{"formula": "tetragonal EuPd2Si2", "sg": "I4/mmm", "measured": "a = 4.24, c = 9.863 Å (300 K, powder X-ray diffraction)", "xc": "RPBE", "unit-cell parameter a [Å]": 4.283, "unit-cell parameter c [Å]": 10.069}
{"formula": "BaCuSeF", "sg": "P4/nmm", "measured": "a = 4.239, c = 9.122 Å", "xc": "vdW-DF-cx", "unit-cell parameter a [Å]": 4.196, "unit-cell parameter c [Å]": 9.015}